{"formula": "Mg2ZrGeO6", "sg": "Pmm2", "xc": "r²SCAN", "calculated min. direct gap [eV]": 3.419}
{"formula": "GdLuO3", "sg": "P3m1", "xc": "PBEsol", "V/N [Å^3/atom]": 13.0}
{"formula": "NbAlB4", "sg": "Pmmm", "case": "+2.4% biaxial strain in the (100) plane, other dimensions held", "xc": "PET-MAD-S 1.6 (machine-learned potential)", "energy relative to the unstrained structure [meV per atom]": 14.81, "mean in-plane normal stress in the tension-positive convention [GPa]": 10.64}
{"formula": "GeSi2O6", "sg": "C2", "xc": "PBE", "shortest bond length from O to its first coordination sphere [Å]": 1.627, "maximum distance from O to its first-shell neighbors [Å]": 1.754}
{"formula": "Ta2O5", "sg": "Pmmn", "case": "-1% biaxial strain in the (010) plane", "xc": "PBEsol", "m_e* [m₀]": 0.40}
{"formula": "HfSi6C4Ge3", "sg": "R3m", "xc": "MACE-MPA-0 (machine-learned potential)", "enthalpy of formation [eV atom⁻¹]": 0.05}
{"formula": "Ga3AlO6", "sg": "R3", "case": "+1.5% uniaxial strain along [0001]", "xc": "PET-OMat-S (machine-learned potential)", "V/N [Å^3/atom]": 9.8}
{"formula": "HfO2", "sg": "I41/amd", "case": "on the lattice of TiO2", "xc": "LDA (VWN)", "calculated band gap [eV]": 4.22, "measured": "unstrained HfO2 (phase not stated): band gap = 5.8 eV"}
{"formula": "HfNbO4", "sg": "P21/m", "xc": "RPBE", "calculated band gap [eV]": 0.00}
{"formula": "HfSSe", "case": "2D sheet", "xc": "PBE", "calculated band gap [eV]": 0.68}
{"formula": "AuInO2", "sg": "P63/mmc", "xc": "PBE", "mass density [g/cm3]": 9.295, "mean distance to the closest neighbouring atom [Å]": 2.102, "unit cell dimension a [Å]": 3.373, "c-axis length [Å]": 12.47, "mean distance between the indium site and the 6 closest atoms [Å]": 2.214}
{"formula": "MnFeNi6", "sg": "P4/mmm", "case": "-2.4% biaxial strain in the (001) plane", "xc": "PBEsol", "magnetization M [μB per atom]": 1.18}
{"formula": "IrMoO5", "sg": "Amm2", "case": "+2.4% biaxial strain in the (001) plane", "xc": "r²SCAN", "unit cell dimension a [Å]": 3.853, "lattice constant b [Å]": 4.016, "c-axis length [Å]": 12.27, "mass density [g/cm3]": 6.439, "mean distance to the closest neighbouring atom [Å]": 1.913, "shortest bond length from Ir to its first coordination sphere [Å]": 1.926}
{"formula": "Cs2AgSbCl6 double perovskite", "sg": "Fm-3m", "case": "+3.6% shear strain between [110] and [001]", "xc": "BLYP", "remark": "doubtful", "m_h* (harmonic average over directions) [m₀]": 0.493}
{"formula": "SiO2", "sg": "P6222", "case": "-0.5% uniaxial strain along [0001]", "xc": "PBE+D3", "calculated min. direct gap [eV]": 5.768, "measured": "unstrained SiO2 (P42/mnm): optical gap = 8.75 eV (single crystal, 290 K, optical absorption threshold)"}
{"formula": "TaCrN2", "sg": "P-6m2", "xc": "PBEsol", "electronic DOS in a window of about ±0.2 eV centered on the Fermi energy [states/eV per atom]": 0.601, "average band velocity magnitude at E_F [10⁵ m/s]": 2.128, "spin polarization near the Fermi level [%]": 61.45, "largest local spin magnetic moment μ_spin [Bohr magnetons]": 0.674}
{"formula": "InAlTe2", "sg": "R-3m", "xc": "PBE", "electronic DOS in a window of about ±0.2 eV centered on the Fermi energy [states/eV per atom]": 0.182, "average band velocity magnitude at E_F [10⁵ m/s]": 6.835}
{"formula": "KAg3Li4S4", "sg": "P-43m", "xc": "PBEsol", "calculated min. direct gap [eV]": 1.047}
{"formula": "Ca4GeN4", "sg": "P21/c", "case": "+1.5% biaxial strain in the (010) plane", "xc": "HSE06", "calculated min. direct gap [eV]": 2.409}
{"formula": "CaMn2Sb2", "sg": "P-3m1", "case": "at 2 GPa", "xc": "r²SCAN", "largest local spin magnetic moment μ_spin [Bohr magnetons]": 4.189, "measured": "CaMn2Sb2 (trigonal CaAl2Si2-type, P-3m1) at ambient pressure: ordered moment = 2.8 μB (for Mn, neutron diffraction)"}
{"formula": "RbCuTiN2", "sg": "P-4m2", "xc": "GW (G₀W₀@PBE)", "calculated band gap [eV]": 0.94}
{"formula": "Mg3Sn", "sg": "P63/mmc", "xc": "PBEsol", "lowest Γ-point phonon frequency excluding acoustic modes (imaginary reported as negative) [1/cm]": 78.40}
{"formula": "Hg3SeTe2", "sg": "C2221", "xc": "r²SCAN+D4", "remark": "doubtful: it includes the strain energy of another functional's geometry", "enthalpy of formation [eV atom⁻¹]": -0.19}
{"formula": "w-BN", "sg": "P63mc", "xc": "PET-OMAD-S (machine-learned potential)", "C44 [GPa]": 313.9, "Voigt-Reuss-Hill Poisson ratio ν_VRH": 0.129, "empirical Vickers hardness estimate [GPa]": 54.45, "polycrystalline longitudinal sound velocity [km/s]": 15.53, "polycrystalline shear wave velocity [km/s]": 10.14, "Debye temperature from elastic constants [K]": 1834, "measured": "Knoop hardness = 3400 kgf/mm² (wurtzite), longitudinal speed of sound = 16000 m/s (wurtzite, orientational average, inelastic X-ray scattering), transverse speed of sound = 11450 m/s (wurtzite, orientational average, inelastic X-ray scattering), Debye temperature = 1460 K (w-BN (wurtzite)); BN (cubic, F-43m): Poisson's ratio = 0.15"}
{"formula": "NbSe2F", "sg": "Amm2", "case": "at 8 GPa", "xc": "PBEsol", "unit cell dimension a [Å]": 3.996, "lattice constant b [Å]": 9.694, "c-axis length [Å]": 9.578, "mass density [g/cm3]": 4.831, "mean distance to the closest neighbouring atom [Å]": 2.220, "shortest bond length from Se to its first coordination sphere [Å]": 2.371}
{"formula": "InAlN2", "sg": "Pmmn", "xc": "PBEsol", "calculated band gap [eV]": 1.72, "measured": "Al0.5In0.5N (alloy, wurtzite, P63mc): optical gap = 2.56 eV (film, sputtered on sapphire, degenerate n-type 10^20-10^21 cm-3, Burstein-Moss shifted)"}
{"formula": "delta-TaN", "sg": "Fm-3m", "xc": "SCAN", "V/N [Å^3/atom]": 10.5, "measured": "TaN (P6/mmm): volume = 11.31 Å³/atom (diffraction)"}
{"formula": "β-MgCl2", "sg": "P-3m1", "case": "+1.5% biaxial strain in the (0001) plane, other dimensions held", "xc": "rVV10", "m_e* [m₀]": 0.36}
{"formula": "PbCaFeTaO6", "sg": "F-43m", "case": "at 3 GPa", "xc": "LAK", "magnetization M [μB per atom]": 0.21}
{"formula": "CoNi3Si4", "sg": "R3", "xc": "MACE-MPA-0 (machine-learned potential)", "V/N [Å^3/atom]": 11.0}
{"formula": "GeSc2SeTe3", "sg": "Imm2", "case": "+4.5% biaxial strain in the (100) plane", "xc": "AM05", "calculated min. direct gap [eV]": 0.637}
{"formula": "TiTaSnS6", "sg": "P3m1", "case": "at 4 GPa", "xc": "PBE+D3(BJ)", "V/N [Å^3/atom]": 18.3}